Simulation summary

* TiSnO4 (space group I-4m2): HSE calculated minimum vertical band gap 4.212 eV
* TlInS2-II: DFT-LDA calculated minimum vertical band gap 0.887 eV; vs measured: TlInS2 (monoclinic layered, C2/c): smallest direct gap = 2.28 eV (300 K, optical measurements)